{"formula": "Pb2SbNbO6", "sg": "Amm2, no. 38", "xc": "HSE06@PBE", "calculated Eg^dir [eV]": 1.555}
{"formula": "Ni2PtPd", "sg": "C2/m, no. 12", "case": "-3% biaxial strain parallel to (001), zero out-of-plane strain", "xc": "WC", "calculated E_gap [eV]": 0.0}
{"formula": "AgCu5Pb2", "sg": "Amm2, no. 38", "case": "at the lattice parameters of AgCu5Sn2", "xc": "DFT-PBE", "average nearest-neighbor distance ⟨dNN⟩ [Å]": 2.623, "⟨d⟩ from the Pb site to its 12 NNs [Å]": 2.852}
{"formula": "InGa2PAs2", "sg": "Imm2, no. 44", "case": "-3% biaxial strain parallel to (001), zero out-of-plane strain", "xc": "DFT-PBE", "electron band mass [m0]": 0.06}
{"formula": "LaCoO3", "sg": "Imma", "xc": "DFT-PBEsol", "mean density of states in a window of roughly ±0.2 eV centred on EF [states/eV per atom]": 0.739, "spin polarization near EF [%]": -67.90, "maximum spin magnetic moment on a single atom [μB]": 1.111}
{"formula": "ordered CdSe0.25Te0.75", "sg": "Cm, no. 8", "case": "-2.4% biaxial strain parallel to (100)", "xc": "DFT-r2SCAN", "calculated E_gap [eV]": 0.9}
{"formula": "wurtzite MgO", "sg": "P63mc", "case": "-2% biaxial strain in the (10-10) plane", "xc": "GW (G₀W₀@PBE)", "calculated Eg^dir [eV]": 5.601, "experiment": "unstrained MgO (rocksalt, Fm-3m): band gap = 7.77 eV (300 K)"}
{"formula": "wurtzite ZnO", "sg": "P63mc", "case": "+1.2% uniaxial strain along [0001]", "xc": "DFT-r2SCAN", "remark": "without LO-TO splitting", "highest Γ-point phonon frequency [cm-1]": 545, "experiment": "ZnO (P63mc): highest zone-centre phonon = 552 cm⁻¹ (the silent B1 mode, at 10 K, by inelastic neutron scattering, on a single crystal)"}